Simulation summary

optB86b-vdW gives the (010) surface of MoCr (Cmmm) (10.7 Å film) a density of states within about 0.2 eV of the Fermi level of 0.971 states/eV per atom.
DFT (r2SCAN) predicts that the Co₅NbSc₄(110) surface (P4/mmm) (film 8.7 angstroms in thickness) has a work function of 4.06 eV.
TM gives ordered InP₀.₂₅Sb₀.₇₅ (R3m) a density of states within about 0.4 eV of the Fermi level of 0.067 states/eV per atom.
DFT (LDA) gives CrHf₂Si₂ (P4/mbm) a volume of 15.3 Å³/atom.
DFT (LDA) gives ordered In₀.₃₇₅Ga₀.₆₂₅N (Pm) a calculated widest gap near the Fermi level of 0.831 eV and a calculated gap between filled and empty levels of 0.831 eV.
r2SCAN+SOC gives a neutral interstitial H atom in Sr₅Tl₃ (Fmmm) (32-atom supercell) a density of states within about 0.4 eV of the Fermi level of 0.878 states/eV per atom.
DFT (r2SCAN) gives neutral Co on the In site (12-fold site) in CoHfIn₅ (P4/mmm) (28-atom supercell) a mean outward shift of the defect site's first shell of neighbours of -0.091 Å and a largest shift of a host atom of 0.139 Å.
hybrid DFT (HSE06) gives a neutral interstitial H atom in Pt₉Sc₂Zn (P4/mmm) (24-atom cell, chemical potentials of the pure elements) (remark: doubtful: it includes the strain energy of another functional's geometry) a formation energy of 0.29 eV.
r2SCAN+D3(BJ) gives In2Ga6AsSe7 (P1) (close pair) a lattice constant a of 7.690 Å, a lattice constant b of 7.709 Å, a lattice constant c of 16.16 Å and a shortest distance between the two As atoms of 2.835 Å.
r2SCAN+SOC predicts that the Ge₂Pt₃Si₂(001) surface (C2/m) (film 14.9 angstroms in thickness) has a work function of 4.72 eV.
DD-r2SCANH gives Te substituting for Sc in wolframite-type ScTaO4 (P2/c) (1 in 8) (remark: doubtful) a calculated widest gap near the Fermi level of 2.625 eV.
DFT (r2SCAN) predicts that a neutral O vacancy in CoIrO₆Pb (P312) (27-atom cell, chemical potentials of the pure elements) has a formation energy of 2.14 eV.
MS-PBEl predicts that WC-type SeZr has a density of states within about 0.2 eV of the Fermi level of 0.104 states/eV per atom.
DFT (r2SCAN) gives a (0001) film of Au2In3 (about 13 Å thick, with Cu for the outermost In) a work function of 4.94 eV.
hybrid DFT (HSE06) gives a neutral Sn vacancy in CaN₂Sn (R-3m) (28-atom supercell) a calculated widest gap near the Fermi level of 1.147 eV, a calculated gap between filled and empty levels of 0.000 eV, a net spin moment of the cell of 4 μB and a largest spin moment on one atom of 0.448 μB. Experimentally, undoped CaN2Sn (R-3m) has a band gap of 2.3 eV (UV-vis diffuse reflectance).
DFT (r2SCAN) predicts that FeNb₃Ta₂ (Cm) has a volume of 16.9 Å³/atom.
r2SCAN+rVV10 predicts that Se-site Bi in ordered Cd₀.₂₅Hg₀.₇₅Se (I-42m) (1-in-16 replacement) (remark: doubtful: the moment doesn't fit the electron count, so bands are partly filled on this k-mesh) has a net spin moment of the cell of 0.750 μB and a largest spin moment on one atom of 0.200 μB.
CAM-B3LYP gives BaCa₂MgO₈Si₂ (P-3) a calculated band gap of 10.22 eV.
DFT (r2SCAN) gives neutral Pd on the Al site (10-fold site) in Al₈Pd₄Sr (C2/m) (26-atom supercell) a density of states within about 0.4 eV of the Fermi level of 0.329 states/eV per atom.
DFT (LDA) predicts that the NiSSb(001) surface (P2₁3) (film 11.7 angstroms in thickness) has a density of states within about 0.2 eV of the Fermi level of 0.475 states/eV per atom.
DFT-PBEsol predicts that Nb-site Cd (3-fold site) in AlC₃Nb₄ (P6₃/mmc) (12.5% Cd substitution) has a density of states within about 0.4 eV of the Fermi level of 0.329 states/eV per atom.
DFT (r2SCAN) predicts that S substituting for Te (3-fold site) in Sb4Te3 (R-3m) (1 in 12) has a substitution energy of -0.04 eV.
hybrid DFT (HSE06) gives BeZn4Te5 (Cm) a median energy of the optical transitions of 5.460 eV.
Stillinger-Weber (force field) predicts that Cd4TeS2Se (Cm) has a shear modulus (Hill average) of 31.14 GPa, a Young's modulus (Hill average) of 78.30 GPa, a highest zone-centre vibration of the computed cell of 357.4 cm⁻¹, an energy of mixing from Cd4S3Se and Cd4Te3Se in the Cm structure of 23.68 meV/atom, a Poisson's ratio (Hill average) of 0.257 and a longitudinal speed of sound in a polycrystal of 4.197 km/s.